{"formula": "LiS7Sm3Sn", "sg": "P63", "xc": "HSE06", "formation energy [eV per atom]": -1.76}
{"formula": "Mg2PtSi", "sg": "P63/mmc", "xc": "HSE06+D3", "formation energy [eV per atom]": -0.74}
{"formula": "C17H50Br", "sg": "P1", "xc": "r2SCAN+rVV10", "formation energy [eV per atom]": -0.19}
{"formula": "AcO19Ta7", "sg": "P1", "xc": "HSE06", "formation energy [eV per atom]": -3.02}
{"formula": "NbP2", "sg": "C2/m", "xc": "r2SCAN", "formation energy [eV per atom]": -0.77}
{"formula": "FeO3V", "sg": "R32", "xc": "r2SCAN+U", "formation energy [eV per atom]": -2.09}
{"formula": "Hf3O16V4", "sg": "C2", "case": "no spin", "xc": "r2SCAN+U", "formation energy [eV per atom]": -2.89}
{"formula": "Mo19S32", "sg": "R3m", "xc": "r2SCAN+rVV10", "formation energy [eV per atom]": -0.76}
{"formula": "AlS2SbZn2", "sg": "Cmc21", "xc": "r2SCAN", "formation energy [eV per atom]": -0.71}
{"formula": "LaOPZn", "sg": "R-3m", "xc": "HSE06", "formation energy [eV per atom]": -2.01}
{"formula": "As2CoFe2P4", "sg": "P-1", "xc": "r2SCAN", "formation energy [eV per atom]": -0.36}
{"formula": "reidite (ZrSiO4)", "sg": "I41/a", "xc": "PBEsol", "formation energy [eV per atom]": -3.17, "experiment": "ZrSiO4 (I41/amd): formation enthalpy = -3.514 eV per atom"}